{"compound": "trigonal Al2V3Ti3C4", "space_group": "P-3m1", "method": "DFT (PBE)", "V/N [Å^3/atom]": 11.8}
{"compound": "trigonal NbTaCN", "space_group": "P3m1", "system": "-0.5% uniaxial strain along [1-100]", "method": "PET-OMAD-S (machine-learned potential)", "V/N [Å^3/atom]": 10.9}
{"compound": "orthorhombic HfGeSi2O8", "space_group": "Pmmm", "system": "at 5 GPa", "method": "MACE-MPA-0+D3(BJ) (machine-learned potential)", "V/N [Å^3/atom]": 9.3}
{"compound": "perovskite-type rubidium niobate", "space_group": "Amm2", "method": "AM05", "V/N [Å^3/atom]": 13.5, "lab value": "volume = 13.63 Å³/atom (300 K, diffraction)"}
{"compound": "SrRuO3", "space_group": "I4/mcm", "system": "+2% biaxial strain in the (001) plane", "method": "DFT (PBE)", "V/N [Å^3/atom]": 12.7, "lab value": "unstrained SrRuO3 (Pnma): volume = 12.08 Å³/atom (diffraction)"}
{"compound": "monoclinic Al3GaN4", "space_group": "Cm", "system": "-0.5% biaxial strain in the (001) plane", "method": "PET-OMAD-S (machine-learned potential)", "V/N [Å^3/atom]": 10.6}
{"compound": "monoclinic TaZr2HfSe8", "space_group": "C2/m", "method": "r2SCAN+D3(BJ)", "V/N [Å^3/atom]": 24.4}
{"compound": "ZrV2HfSi4", "space_group": "Pmm2", "system": "at 4 GPa", "method": "DFT (PBE)", "V/N [Å^3/atom]": 15.4}
{"compound": "trigonal InAl2N3", "space_group": "P-3m1", "method": "PET-OMat-S (machine-learned potential)", "V/N [Å^3/atom]": 9.9}
{"compound": "Mg4CdTe5", "space_group": "R3m", "method": "r2SCAN meta-GGA", "V/N [Å^3/atom]": 34.0}
{"compound": "B1 vanadium monocarbide", "system": "-1% biaxial strain in the (001) plane", "method": "rev-vdW-DF2", "V/N [Å^3/atom]": 8.8, "lab value": "unstrained VC (Fm-3m): volume = 9.14 Å³/atom (diffraction)"}
{"compound": "orthorhombic ZnYLiP2", "space_group": "Pmmm", "method": "PET-OMAD-S (machine-learned potential)", "V/N [Å^3/atom]": 16.2}
{"compound": "monoclinic Cu3Ni2", "space_group": "C2/m", "method": "EAM (force field)", "V/N [Å^3/atom]": 11.6}
{"compound": "hexagonal ScInZn4O7", "space_group": "P63/mmc", "method": "SevenNet-l3i5 (machine-learned potential)", "V/N [Å^3/atom]": 12.9}
{"compound": "Hf3Ge2", "space_group": "P4/mbm", "method": "PET-MAD-S 1.6 (machine-learned potential)", "V/N [Å^3/atom]": 18.7}
{"compound": "AuLiGa", "space_group": "F-43m", "method": "DFT-LDA", "V/N [Å^3/atom]": 17.6}
{"compound": "BeHgZn2Te4", "space_group": "C2", "system": "+1.6% biaxial strain in the (001) plane", "method": "DFT (PBEsol)", "V/N [Å^3/atom]": 28.5}
{"compound": "tetragonal Ga2PSb", "space_group": "P-4m2", "method": "PBE+D3(BJ)", "V/N [Å^3/atom]": 24.5}
{"compound": "wurtzite boron phosphide", "space_group": "P63mc", "method": "PW91", "V/N [Å^3/atom]": 11.8, "lab value": "BP (F-43m): volume = 11.68 Å³/atom (diffraction)"}
{"compound": "hexagonal Co6ZrGe6", "space_group": "P6/mmm", "method": "DFT-LDA", "V/N [Å^3/atom]": 12.6, "lab value": "volume = 13.32 Å³/atom (diffraction)"}
{"compound": "orthorhombic Zn3STe2", "space_group": "C222", "system": "-1.2% biaxial strain in the (001) plane", "method": "Stillinger-Weber (force field)", "V/N [Å^3/atom]": 25.2}
{"compound": "tetragonal Co3Mn", "space_group": "P4/mmm", "system": "-2% biaxial strain in the (001) plane", "method": "DFT (PBEsol)", "V/N [Å^3/atom]": 10.9}
{"compound": "orthorhombic ZnNi2Mn", "space_group": "Pmmm", "method": "optB88-vdW", "remark": "doubtful: it relaxed to a cell whose proportions differ from the given one's by over 8%", "V/N [Å^3/atom]": 11.9}
{"compound": "trigonal NbSiC2", "space_group": "P3m1", "system": "P3m1 order with 12% unlike pairs", "method": "DFT (PBEsol)", "V/N [Å^3/atom]": 12.1}